Simulation summary

YGa2AlN4 in I-4m2
functional: PET-OMAD-S (machine-learned potential)
lowest zone-centre optic mode frequency (negative when imaginary): -240.8 1/cm

In6AlAs7 in R3m
functional: PET-MAD-S 1.6+D3(BJ) (machine-learned potential)
lowest zone-centre optic mode frequency (negative when imaginary): 24.73 1/cm

GeSi3 in Fmm2, -1% uniaxial strain along [001]
functional: Tersoff (force field)
lowest zone-centre optic mode frequency (negative when imaginary): 206.8 1/cm

InGaZnO4 (IGZO) in R3m, +2.4% biaxial strain in the (0001) plane, other dimensions held
functional: PBEsol
lowest zone-centre optic mode frequency (negative when imaginary): 88.03 1/cm

BaSrTiSnO6 in Pmmm, at 7.5 GPa
functional: PET-OMat-S+D3(BJ) (machine-learned potential)
lowest zone-centre optic mode frequency (negative when imaginary): -176.4 1/cm

cubic perovskite BaMoO3 in Pm-3m, at 15 GPa
functional: PET-MAD-S 1.6 (machine-learned potential)
lowest zone-centre optic mode frequency (negative when imaginary): 170.1 1/cm

2H-tungsten diselenide in P6_3/mmc, at 4 GPa
functional: rev-vdW-DF2
lowest zone-centre optic mode frequency (negative when imaginary): 32.79 1/cm

LaAgOS (lanthanum silver oxysulfide) in P3m1, +1.6% biaxial strain in the (0001) plane
functional: PBE
lowest zone-centre optic mode frequency (negative when imaginary): 23.62 1/cm

SrFe2HfO6 in R3
functional: MACE-MPA-0 (machine-learned potential)
lowest zone-centre optic mode frequency (negative when imaginary): 102.7 1/cm

Ge3C in C2/m
functional: PBE
lowest zone-centre optic mode frequency (negative when imaginary): 88.09 1/cm

Hf3Zr2N5 in R-3m
functional: MACE-MPA-0 (machine-learned potential)
lowest zone-centre optic mode frequency (negative when imaginary): 70.64 1/cm

alpha-PbO2-type germanium dioxide
functional: r2SCAN+D3(BJ)
lowest zone-centre optic mode frequency (negative when imaginary): 201.2 1/cm
orientationally averaged electronic relative permittivity εr,∞: 4.077
directionally averaged long-wavelength refractive index: 2.019
observed: GeO2 (P42/mnm): electronic permittivity = 4.4 (along c); GeO2 (phase not stated): refractive index = 2.016 (at 589 nm, cation coordination 6, mean if anisotropic)